Calculated properties

## monoclinic thallium antimony disulfide (C2/c)
DD-r2SCANH with spin-orbit coupling results
excess of the least direct gap over the band gap by DD-r2SCANH: 0.35 eV

## orthorhombic TlAgZrTe3 (Cmc21)
r²SCAN results
formation energy: -0.66 eV/atom

## rhombohedral Cs2BiReO6 (R3m)
r²SCAN results
static dielectric constant: 49.3

## orthorhombic K2Li2SiSe4 (C222)
r²SCAN results
highest zone-centre line's slope with pressure: 12.36 cm⁻¹ per GPa
highest zone-centre line's Grüneisen parameter: 0.57
highest Raman-active line's slope with pressure: 12.36 cm⁻¹ per GPa
least Grüneisen parameter of a zone-centre line above 50 cm⁻¹: 0.20
bulk modulus under hydrostatic pressure: 21 GPa

## tetragonal K2Mg2BiSb2 (P4/nmm)
r²SCAN results
calculated band gap: 0.00 eV

## monoclinic PbPtF8 (C2)
HSE06 results
calculated band gap: 2.99 eV

## ReSi2O3(PO4)3 (P-1)
r2SCAN+rVV10 results
formation energy: -2.40 eV/atom

## 1T'''-molybdenum(IV) sulfide (P31m)
r2SCAN+rVV10 results
remark: without LO-TO splitting
highest zone-center phonon: 469 cm-1
measured: MoS2 (P63/mmc): highest zone-centre phonon = 470 cm⁻¹ (300 K, infrared reflectivity)

## distorted infinite-layer CaFeO2
HSE06 results
calculated band gap: 2.42 eV

## trigonal PbBi2O6 (P-31m)
r2SCAN+rVV10 results
density: 8.44 g/cm³
energy above competing phases: 89 meV/atom
cohesive energy: 3.85 eV/atom

## cubic Ca2AuIn (Fm-3m), wavelength: 633, thickness: 10
PBE, for the best-conducting or the mean polarisation results
energy of the lowest plasmon for the best-conducting or the mean polarisation: 10.12 eV

## tetragonal Rb2AsCl5 (I4mm)
r2SCAN+rVV10 results
volume: 29.9 Å³/atom

## monoclinic Na5Li3Nb8O24 (Pm)
r²SCAN results
formation energy: -2.73 eV/atom

## orthorhombic KNd2CuS4 (Cmcm)
PBEsol, harmonic results
top of the phonon spectrum by PBEsol: 327 cm⁻¹
most imaginary phonon (negative, or 0 if there is none) by PBEsol: 0 cm⁻¹
lowest optical phonon at Γ (negative if imaginary) by PBEsol: 34 cm⁻¹
mean frequency of Cu's vibrations by PBEsol: 118 cm⁻¹
root-mean-square displacement of Cu along one axis at 298 K by PBEsol: 0.113 Å
root-mean-square displacement of Cu along one axis at 0 K by PBEsol: 0.051 Å

## orthorhombic WOsSi (Pnma)
r²SCAN results
formation energy: -0.16 eV/atom

## NiPtZn2 (Pmmm)
r²SCAN results
magnetic moment: 0.00 μB/atom

## scheelite-type hafnium germanate
r²SCAN results
volume: 10.3 Å³/atom
measured: volume = 10.34 Å³/atom (diffraction)

## tetragonal Sr3BiF4 (P4/mmm)
r²SCAN results
magnetic moment: 0.00 μB/atom

## rhombohedral scandium orthoaluminate (R3c)
PBEsol results
density: 4.09 g/cm³
measured: ScAlO3 (perovskite, Pnma): density = 4.28 g/cm³

## Bi2InS4Cl (C2/m)
r2SCAN+rVV10 results
density: 6.23 g/cm³
energy above competing phases: -17 meV/atom
cohesive energy: 3.39 eV/atom

## tetragonal TaSiSb (P4/nmm)
rev-vdW-DF2 results
density: 10.00 g/cm³
states at Fermi level: 0.233 per eV per atom

## NiAs-type titanium(II) telluride
PBE results
magnetic moment: 0.00 μB/atom

## trigonal LiMgCd (P3m1)
r²SCAN results
density: 4.08 g/cm³
energy above competing phases: 40 meV/atom
cohesive energy: 1.62 eV/atom
states at Fermi level: 0.30 per eV per atom

## orthorhombic NaCdP (Pnma)
HSE06 results
calculated least direct gap: 0.87 eV

## orthorhombic Na2PtSe2 (Cmc21)
HSE06 results
calculated band gap: 1.83 eV

## tetragonal chromium dibromide (P42/mnm)
r2SCAN+rVV10 results
largest atomic moment: 3.57 μB
magnetisation: 0.58 T
lead of parallel spins over the best other order: 15 meV per magnetic atom

## hexagonal KCuTe (P63/mmc)
r2SCAN+rVV10 results
formation energy: -0.69 eV/atom

## trigonal calcium perrhenate (P-3m1)
r²SCAN results
remark: without LO-TO splitting
highest zone-center phonon: 1036 cm-1

## LiY2AgS4 (C2/m)
r²SCAN results
formation energy: -1.83 eV/atom

## SrMgIn2O5 (Cmcm)
r²SCAN results
density: 6.16 g/cm³
energy above competing phases: 56 meV/atom
cohesive energy: 4.85 eV/atom

## orthorhombic NiPt3Be2 (Cmcm)
r²SCAN results
formation energy: -0.50 eV/atom

## cubic Tl2SiCl6 (Fm-3m)
HSE06 results
calculated band gap: 3.87 eV